DFT results

At the DFT (PBEsol) level, tetragonal Sr4BiTe2Br (No. 139) shows a lowest optical phonon at the zone centre (negative if imaginary) of 43.71 cm⁻¹.
According to HSE12, hexagonal Ti3InN2 (No. 194) has a density of states within about 0.4 eV of the Fermi level of 0.389 states/eV per atom.
According to MACE-MPA-0 (machine-learned potential), rhombohedral CoAg3Al3 (No. 160) (remark: without LO-TO splitting) has a highest zone-center phonon of 255 cm-1.
At the MS0 level, tetragonal BaAg2Sb2 (No. 129) (remark: doubtful: it includes the strain energy of another functional's geometry) shows a formation energy of -0.6 eV/atom.
At the r2SCAN+SOC level, the hexagonal Y3Pt2AuZn3 (10-10) surface (No. 189) (12.6 Å film) (remark: doubtful: it includes the strain energy of another functional's geometry) shows a surface energy of 1.6 J/m2.
At the DFT (r2SCAN) level, S substituting for N (S_N) in hexagonal Nb2WCN2 (No. 187) (1 in 8) shows a substitution energy of 2.1 eV.
According to r2SCAN+SOC, Be substituting for Hg (Be_Hg) in zinc-blende mercury(II) selenide (No. 216) (1 in 16) has a substitution energy of -0.9 eV.
At the hybrid DFT (HSE06) level, the trigonal Ga4NP2As (11-20) surface (No. 156) (7.4 Å film) shows a calculated smallest direct gap of 1.895 eV.
According to PBEsol+DMFT, the cubic NbMnIrAl (110) surface (No. 216) (8.6 Å film) has a largest lasting moment of a d shell in the paramagnet of 3.201 μB and a largest instantaneous moment of a d shell of 3.423 μB.
At the DFT (PBEsol) level, the (10-11) surface of LaMn6Sn4Ge2 (P6/mmm) (12.2 Å film) shows a calculated band gap of 0.0 eV.
At the mBEEF level, As substituting for Si (As_Si) (site 2 of 3) in trigonal V3CoNi2Si3 (No. 156) (1 in 12) (remark: doubtful: it includes the strain energy of another functional's geometry) shows a substitution energy of -1.0 eV.
According to DFT (r2SCAN), a neutral Ni vacancy defect (Vac_Ni) in hexagonal CaNi2Ga (No. 194) (32-atom cell, from the pure elements) has a formation energy of 0.7 eV.
According to MS0, the orthorhombic FrCuO (100) surface (No. 63) (9.1 Å film) has a calculated band gap of 0.9 eV.
At the PET-OMat-S (machine-learned potential) level, monoclinic Cu3Ga8Ge4 (No. 5) shows a shear modulus (Hill average) of 19.59 GPa, a Young's modulus (Hill average) of 53.04 GPa, a highest zone-centre vibration of the computed cell of 204.3 cm⁻¹, an energy of mixing from CuGe4 and CuGa4 in the P3121 structure of -19.07 meV/atom, a Poisson's ratio (Hill average) of 0.354 and a longitudinal speed of sound in a polycrystal of 3.652 km/s.
According to rMS-RPBEl, the trigonal Ga3AlP2Sb2 (11-20) surface (No. 156) (10.2 Å film) (remark: doubtful: it includes the strain energy of another functional's geometry) has a surface energy of 0.3 J/m2.
According to DFT (PBEsol), N substituting for C (N_C) (next to 1 Al and 3 W) in trigonal WAlC2 (No. 156) (1 in 18) has a density of states within about 0.4 eV of the Fermi level of 0.363 states/eV per atom.
According to HSEsol, the trigonal Nb2W3Mo4 (11-20) surface (No. 164) (4.5 Å film) has a calculated band gap of 0.0 eV.
At the DFT (r2SCAN) level, a neutral Al vacancy defect (Vac_Al) (next to 6 Al, 3 Cu, 2 Ni and 3 Pt) in trigonal PtNiCuAl3 (No. 156) (36-atom cell) shows a mean outward shift of the defect site's first shell of neighbours of -0.157 Å and a largest shift of a host atom of 0.937 Å.
According to GAM, N substituting for O (N_O) (site 1 of 4) in monoclinic CoP2O7 (No. 5) (1 in 21) (remark: doubtful: the moment doesn't fit the electron count, so bands are partly filled on this k-mesh) has a calculated gap between filled and empty levels of 0.000 eV.
At the PET-OMat-S (machine-learned potential) level, In substituting for Pd (12-fold site) in PdNi2Ge2 (P1) (1 in 6) shows a substitution energy of 1.5 eV.
At the rev-vdW-DF2 level, Ga substituting for Mo (Ga_Mo) in orthorhombic TaWMo2Se8 (No. 44) (1 in 4) (remark: doubtful: the cells may differ in a second way, such as a distortion that only some of them made, so their differences needn't come from the stated change) shows a density of states within about 0.4 eV of the Fermi level of 0.472 states/eV per atom.
At the HSEsol level, orthorhombic La2IrIn8 (No. 65) shows a density of states within about 0.4 eV of the Fermi level of 0.335 states/eV per atom.
At the DFT (r2SCAN) level, beta-zinc diphosphide shows a formation energy of -0.3 eV/atom. In the lab, ZnP2 (phase not stated) shows a formation enthalpy of -24.3 kcal/mol (298 K).
At the DFT (r2SCAN) level, a neutral Zn vacancy defect (Vac_Zn) (site 1 of 3) in triclinic Cd3Zn3S5Se (No. 1) (24-atom cell) (remark: doubtful: the moment doesn't fit the electron count, so bands are partly filled on this k-mesh) shows a net spin moment of the cell of 1.322 μB and a largest spin moment on one atom of 0.249 μB.
According to HISS, the tetragonal Fe4Co3Pd (100) surface (No. 139) (3.8 Å film) (remark: doubtful) has a work function of 4.2 eV.
According to DFT (r2SCAN), hexagonal Ca2NiSi3 (No. 189) has a formation energy of -0.5 eV/atom.
According to hybrid DFT (HSE06), orthorhombic Fe2Co3PtNi2 (No. 65) (remark: doubtful: the cell isn't fully relaxed) has a formation energy of -0.3 eV/atom.
At the DFT (r2SCAN) level, the neutral N interstitial (N_i) in tetragonal Ca3Pd2 (No. 127) (30-atom cell) shows a largest shift of a host atom of 0.423 Å.
At the hybrid DFT (HSE06) level, a neutral Cu vacancy defect (Vac_Cu) (next to 6 Ag and 6 Cu) in trigonal Ag2Cu7 (No. 162) (27-atom cell, Ag-rich) (remark: doubtful: it includes the strain energy of another functional's geometry) shows a formation energy of 0.6 eV.
According to HISS+SOC, the (100) surface of HfCuGe2 (P4/nmm) (5.6 Å film) has a calculated band gap of 0.0 eV. Measurements on bulk HfCuGe2 (P4/nmm) find a band gap of 0 eV (a metal, no gap).
At the SevenNet-0 (machine-learned potential) level, Ag2SiO3 (Pmmn) shows a volume of 13 Å³/atom. As measured, Ag2SiO3 (P212121) has a volume of 13.35 Å³/atom (diffraction).
At the hybrid DFT (HSE06) level, the orthorhombic AuAl (100) surface (No. 62) (15.5 Å film) (remark: doubtful: it includes the strain energy of another functional's geometry) shows a surface energy of 1.2 J/m2.